Simulation summary

crystal; space group; system; measured; functional; remark; result
SrTiO3; R3m; -; SrTiO3 (Pm-3m): shear modulus 115 GPa, Young's modulus 285 GPa; SevenNet-l3i5 (machine-learned potential); -; "Voigt–Reuss–Hill shear modulus 41.44 GPa; VRH Young's modulus 111.5 GPa; C11 248.6 GPa; C12 85.07 GPa; C13 53.95 GPa; C33 208.9 GPa"
cubic Sc₆In₂N; Fm3̄m; neutral V(Sc) defect, 36 atoms/cell; -; r2SCAN; -; "average outward displacement of the defect's nearest neighbors 0.127 Å; maximum atomic displacement in the host lattice 0.127 Å"
O1-NiO₂; -; Bi(Ni) defect, 1/9 substitution; -; vdW-DF-cx; -; "calculated largest Eg near the Fermi energy 0.752 eV; calculated E_gap (HOMO-LUMO) 0.000 eV"
rhombohedral V₂AlC; R3m; (112̄0) surface plane, thickness t = 8.6 Å; -; PBEsol; -; surface energy per unit area 3.18 J/m^2
orthorhombic Y₂CuSe; Cmcm; -; -; HSE06; -; calculated energy band gap 0.00 eV
ScPt3Al2; P63/mmc; neutral Sc vacancy, 48-atom cell, from the pure elements; -; rMS-RPBEl; doubtful: it includes the strain energy of another functional's geometry; formation energy 4.57 eV
tetragonal Ti₃Ge; I4/mmm; -; -; HSE12; -; density of states within about 0.4 eV of the Fermi energy 0.585 states/eV per atom
triclinic CaSbO₄; P1̄; Cl(O) defect (site 2 of 4), 1/16 substitution; -; PBEsol+D3; -; "total magnetization of the cell 1 Bohr magnetons; largest on-site spin moment 0.280 Bohr magnetons"
tetragonal TaNi₆In; P4/mmm; neutral V(Ni) defect (next to 8 Ni and 4 Ta), 32 atoms/cell; -; r2SCAN; doubtful: the average over energy may be far from the value at the Fermi level itself, and can even change the other way; density of states within about 0.4 eV of the Fermi energy 0.428 states/eV per atom
orthorhombic Ca₂Ga₂O₅; Ima2; C(O) defect (4-fold site), 1/20 substitution; -; optPBE-vdW; doubtful: it includes the strain energy of another functional's geometry; energy of substitution 7.94 eV
La3GeS2; P-3m1; (11-20) surface, 4.2 Å film; -; LDA; -; work function φ 2.83 eV
tetragonal Y₈Ge₅Te; I4̄; neutral Teᵢ defect, 28 atoms/cell; -; rev-vdW-DF2; -; density of states within about 0.4 eV of the Fermi energy 0.627 states/eV per atom
half-Heusler ScNiBi; -; (110) surface plane, thickness t = 4.4 Å; -; r2SCAN; -; surface energy per unit area 1.18 J/m^2
orthorhombic Ba₃Zn₄Si₄; Immm; neutral Znᵢ defect, 33-atom supercell, elemental reference states; -; PET-OMAD-S (machine-learned potential); -; formation energy 1.27 eV
rhombohedral Tl₂MnSnCl₆; R3̄; In(Mn) defect, 1/4 substitution; -; LDA; "not the ground state; doubtful: the moment doesn't fit the electron count, so bands are partly filled on this k-mesh"; "total magnetization of the cell 15 Bohr magnetons; largest on-site spin moment 4.402 Bohr magnetons"
CdI2-type SiS2; P-3m1; C substituting for S, 1 in 48; -; r²SCAN+D3(BJ); -; energy of substitution 4.48 eV
tetragonal ordered RuGe₀.₁₂₅Si₀.₈₇₅; P4/mmm; -; -; MGGAC; -; density of states within about 0.4 eV of the Fermi energy 0.154 states/eV per atom
Y4Al2O; I4/mmm; -; -; SOGGA; -; density of states within about 0.2 eV of the Fermi energy 0.594 states/eV per atom
tetragonal ordered HgS₀.₅Se₀.₅; I4̄2d; (110) surface plane, thickness t = 6.4 Å; -; HISS; -; calculated direct gap Eg,dir 1.836 eV
ScPd6Ge2; P-62m; -; -; HISS; -; density of states within about 0.4 eV of the Fermi energy 0.193 states/eV per atom
orthorhombic Ti₃W; Cmcm; (001) surface plane, thickness t = 6.6 Å; -; HSE06; doubtful: it includes the strain energy of another functional's geometry; surface energy per unit area 2.26 J/m^2
In4GaAs5; I-4m2; (100) surface, 6.4 Å film; -; HSE06; -; ionization energy 5.25 eV
orthorhombic YNi₃Zn₂; Cmmm; Hf(Y) defect, 1/6 substitution; -; HSE06; -; density of states within about 0.4 eV of the Fermi energy 0.434 states/eV per atom
CuGaSe2; I-42m; -; CuGaSe2 (I-42d): volume 21.76 Å³/atom (293 K, diffraction); ωB97X; -; cell volume per atom 25.3 Å³ per atom